First-principles data

WPbSi$_2$O$_8$ (Imm2, no. 44) (at 5 GPa) was studied in PET-OMat-S (machine-learned potential), where its volume equals 10.5 Å³/atom. FeCoPt$_2$ (Cmmm, no. 65) was studied in PBE, where its net magnetic moment equals 1.41 μB/atom. GeSn3S5Se3 (Pm) (+0.8% biaxial strain in the (001) plane) was studied in PET-MAD-S 1.6+D3(BJ) (machine-learned potential), where its energy relative to the unstrained cell equals 1.420 meV/atom and its mean in-plane stress, positive in tension equals 1.208 GPa. Within MACE-MPA-0 (machine-learned potential), SRO (P4/mmm, no. 123) is found to have a volume of 12.6 Å³/atom. Experimentally, SrRuO3 (Pnma) has a volume of 12.08 Å³/atom (diffraction). Within PBEsol, a free-standing 2D crystal of Ti$_2$MoS$_4$Se$_2$ (on the lattice of W2MoS4Se2) is found to have a calculated band gap of 0.00 eV. Within rev-vdW-DF2, Ge2SbGaS5 (P3m1) is found to have a volume of 20.7 Å³/atom. chalcopyrite copper gallium diselenide (at 2 GPa) was studied in PBE (remark: without LO-TO splitting), where its highest zone-center phonon frequency equals 241 cm-1. When CuGaSe2 (chalcopyrite, I-42d) at ambient pressure is measured, the highest zone-centre phonon is 273 cm⁻¹ (single crystal, E mode, Raman). WMoS$_3$Se (P3m1, no. 156) was studied in r²SCAN+D3(BJ)-ATM, where its mean electron effective mass equals 0.59 m_e. HfZr$_3$O$_8$ (P2, no. 3) was studied in PBE, where its elastic Debye temperature equals 472.4 K. Within LAK, Nb$_3$TaO$_8$ (C222, no. 21) (at 16 GPa) (remark: doubtful: the average over energy may be far from the value at the Fermi level itself, and can even change the other way) is found to have a density of states within about 0.4 eV of the Fermi level of 0.142 states/eV per atom. Within SevenNet-0+D3(BJ) (machine-learned potential), KLaHf$_2$O$_6$ (P4/mmm, no. 123) is found to have a formation energy of -3.42 eV/atom. Pt3PdSi4 (Pm) (+3.6% biaxial strain in the (100) plane) was studied in PBEsol, where its volume equals 15.4 Å³/atom.